Within DFT (PBEsol), wurtzite AlSb in P63mc is found to have an elastic constant C33 of 110.0 GPa, an elastic constant C44 of 22.49 GPa, a Poisson's ratio (Hill average) of 0.278, a Vickers hardness (empirical estimate) of 4.228 GPa, a longitudinal speed of sound in a polycrystal of 4.652 km/s and a transverse speed of sound in a polycrystal of 2.579 km/s. Experimentally, AlSb (F-43m) has a Knoop hardness of 400 kgf/mm², a longitudinal speed of sound of 4.91 km/s and a transverse speed of sound of 2.84 km/s. Experimentally, AlSb (zincblende, F-43m) has a Poisson's ratio of 0.33.
Within PBE+D3(BJ), wurtzite CdSe in P63mc is found to have an elastic constant C33 of 79.86 GPa, an elastic constant C44 of 11.50 GPa, a Poisson's ratio (Hill average) of 0.377, a longitudinal speed of sound in a polycrystal of 3.520 km/s, a transverse speed of sound in a polycrystal of 1.562 km/s and an elastic Debye temperature of 171.1 K. Experiment gives it a C33 of 84.5 GPa (wurtzite), a C44 of 13.17 GPa (single crystal, 298 K), a Poisson's ratio of 0.37, a longitudinal speed of sound of 3.86 km/s (300 K), a transverse speed of sound of 1.54 km/s (300 K) and a Debye temperature of 181 K.
Within AM05, tetragonal rutile tin dioxide is found to have an elastic constant C33 of 376.8 GPa, an elastic constant C44 of 81.52 GPa and a Poisson's ratio (Hill average) of 0.305. Experiment gives SnO2 (P42/mnm) a C33 of 449.6 GPa (single crystal), a C44 of 103.1 GPa (cassiterite (rutile structure), 298 K) and a Poisson's ratio of 0.29 (298 K).
Within WC, Ga₂AlAs₃ in #119 is found to have an elastic constant C33 of 108.4 GPa and an elastic constant C44 of 52.51 GPa.
Within DFT (PBE), WMo3 in P4/mmm is found to have an elastic constant C33 of 487.2 GPa, an elastic constant C44 of 112.8 GPa, a Poisson's ratio (Hill average) of 0.297, a longitudinal speed of sound in a polycrystal of 6.016 km/s, a transverse speed of sound in a polycrystal of 3.231 km/s and an elastic Debye temperature of 427.9 K.
Within DFT (PBEsol), InScO₃ in #156 is found to have an elastic constant C33 of 170.8 GPa, an elastic constant C44 of 73.69 GPa, a Poisson's ratio (Hill average) of 0.377, a longitudinal speed of sound in a polycrystal of 5.925 km/s, a transverse speed of sound in a polycrystal of 2.636 km/s and an elastic Debye temperature of 389.9 K.
Ta₂Al₃C₄ in #194 was studied in DFT (PBEsol), where its elastic constant C33 equals 351.7 GPa, its elastic constant C44 equals 176.8 GPa, its Poisson's ratio (Hill average) equals 0.220, its longitudinal speed of sound in a polycrystal equals 7.259 km/s, its transverse speed of sound in a polycrystal equals 4.350 km/s and its elastic Debye temperature equals 643.2 K.
ScAlO₃ (scandium aluminate) in #148 was studied in r2SCAN meta-GGA, where its elastic constant C33 equals 349.0 GPa, its elastic constant C44 equals 112.2 GPa, its Poisson's ratio (Hill average) equals 0.289, its longitudinal speed of sound in a polycrystal equals 9.505 km/s, its transverse speed of sound in a polycrystal equals 5.178 km/s and its elastic Debye temperature equals 797.4 K. Measurements on ScAlO3 (Pnma) find a longitudinal speed of sound of 9.25 km/s (polycrystal, bulk density 4.15 g/cm3). Measurements on ScAlO3 (perovskite, Pnma) find a transverse speed of sound of 5.72 km/s (isotropic aggregate value).
CsO₃Cl in #160 was studied in DFT (PBEsol), where its elastic constant C33 equals 16.04 GPa, its elastic constant C44 equals 8.29 GPa, its Poisson's ratio (Hill average) equals 0.272, its longitudinal speed of sound in a polycrystal equals 2.665 km/s, its transverse speed of sound in a polycrystal equals 1.492 km/s and its elastic Debye temperature equals 183.6 K.
Pb₃SSe₂ in #164 was studied in DFT (PBEsol), where its elastic constant C33 equals 80.30 GPa, its elastic constant C44 equals 49.09 GPa, its Poisson's ratio (Hill average) equals 0.265, its longitudinal speed of sound in a polycrystal equals 3.450 km/s, its transverse speed of sound in a polycrystal equals 1.950 km/s and its elastic Debye temperature equals 214.0 K.
La₂Ag₄CaCd in #123 was studied in DFT (PBE), where its elastic constant C33 equals 67.13 GPa, its elastic constant C44 equals 13.46 GPa, its Poisson's ratio (Hill average) equals 0.382, its longitudinal speed of sound in a polycrystal equals 3.127 km/s, its transverse speed of sound in a polycrystal equals 1.367 km/s and its elastic Debye temperature equals 156.5 K.
Within DFT (PBE), RbScPBr in #160 is found to have an elastic constant C33 of 61.05 GPa, an elastic constant C44 of 14.84 GPa, a Poisson's ratio (Hill average) of 0.283, a longitudinal speed of sound in a polycrystal of 3.955 km/s, a transverse speed of sound in a polycrystal of 2.177 km/s and an elastic Debye temperature of 236.1 K.
wurtzite gallium nitride was studied in DFT (PBEsol), where its elastic constant C33 equals 383.3 GPa, its elastic constant C44 equals 92.10 GPa, its Poisson's ratio (Hill average) equals 0.259, its Vickers hardness (empirical estimate) equals 16.34 GPa, its longitudinal speed of sound in a polycrystal equals 7.374 km/s and its transverse speed of sound in a polycrystal equals 4.205 km/s. In experiments on it, the C33 is 398 GPa (single crystal, 300 K), the C44 is 103 GPa (wurtzite), the Poisson's ratio is 0.183 (298 K), the microindentation hardness is 12 GPa (300 K), the longitudinal speed of sound is 7.799 km/s (single crystal, average of measured single-crystal elastic constants) and the transverse speed of sound is 4.44 km/s (from the single-crystal elastic constants).
Within DFT (PBEsol), ordered Sn₀.₀₆₂₅Ge₀.₀₆₂₅Si₀.₈₇₅ in #111 is found to have an elastic constant C33 of 144.6 GPa, an elastic constant C44 of 67.70 GPa, a Poisson's ratio (Hill average) of 0.234, a Vickers hardness (empirical estimate) of 8.531 GPa, a longitudinal speed of sound in a polycrystal of 7.494 km/s and a transverse speed of sound in a polycrystal of 4.416 km/s.
ordered Hg₀.₂₅Mg₀.₇₅S₀.₅Se₀.₅ in #156 was studied in r2SCAN+D3(BJ), where its elastic constant C33 equals 85.51 GPa, its elastic constant C44 equals 14.82 GPa, its Poisson's ratio (Hill average) equals 0.362, its longitudinal speed of sound in a polycrystal equals 4.357 km/s, its transverse speed of sound in a polycrystal equals 2.025 km/s and its elastic Debye temperature equals 232.2 K.
Within DFT (PBEsol), ordered In₀.₅Al₀.₅Sb in #156 is found to have an elastic constant C33 of 97.64 GPa, an elastic constant C44 of 19.26 GPa, a Poisson's ratio (Hill average) of 0.284, a Vickers hardness (empirical estimate) of 3.632 GPa, a longitudinal speed of sound in a polycrystal of 3.987 km/s and a transverse speed of sound in a polycrystal of 2.188 km/s.
Within PBE+D3(BJ), TiSSe in #156 is found to have an elastic constant C33 of 49.68 GPa and an elastic constant C44 of 10.00 GPa.
Within DFT (PBEsol), wurtzite cadmium telluride is found to have an elastic constant C33 of 71.27 GPa, an elastic constant C44 of 11.81 GPa, a Poisson's ratio (Hill average) of 0.351, a longitudinal speed of sound in a polycrystal of 3.216 km/s, a transverse speed of sound in a polycrystal of 1.540 km/s and an elastic Debye temperature of 158.8 K. In the lab, CdTe (zincblende, F-43m) shows a Poisson's ratio of 0.41, a longitudinal speed of sound of 3.4 km/s (300 K), a transverse speed of sound of 1.7 km/s (300 K) and a Debye temperature of 160 K (calorimetric, low-temperature limit).
Na₂Se (sodium selenide) in #194 (in the unit cell of Na₂S) was studied in PBE+D4, where its elastic constant C33 equals 48.38 GPa and its elastic constant C44 equals 21.42 GPa.
ordered Ga₀.₅Al₀.₅Sb in #156 was studied in DFT-LDA, where its elastic constant C33 equals 118.3 GPa and its elastic constant C44 equals 24.32 GPa.
Within PBE+D4, ordered AlP₀.₅As₀.₅ in #160 is found to have an elastic constant C33 of 159.0 GPa, an elastic constant C44 of 39.70 GPa, a Poisson's ratio (Hill average) of 0.262, a Vickers hardness (empirical estimate) of 6.817 GPa, a longitudinal speed of sound in a polycrystal of 6.739 km/s and a transverse speed of sound in a polycrystal of 3.826 km/s.
Within DFT (PBE), Li₂CdSiS₄ in #82 is found to have an elastic constant C33 of 57.19 GPa, an elastic constant C44 of 26.69 GPa and a hole mass (harmonic mean over directions) of 1.448 m_e.
ordered CuAl₀.₅Ga₀.₅O₂ in #164 was studied in DFT (PBEsol), where its elastic constant C33 equals 538.9 GPa and its elastic constant C44 equals 33.47 GPa.
Within r2SCAN meta-GGA, InGaO₃ in #155 is found to have an elastic constant C33 of 282.7 GPa, an elastic constant C44 of 73.30 GPa, a Poisson's ratio (Hill average) of 0.323, a longitudinal speed of sound in a polycrystal of 6.692 km/s, a transverse speed of sound in a polycrystal of 3.423 km/s and an elastic Debye temperature of 511.1 K.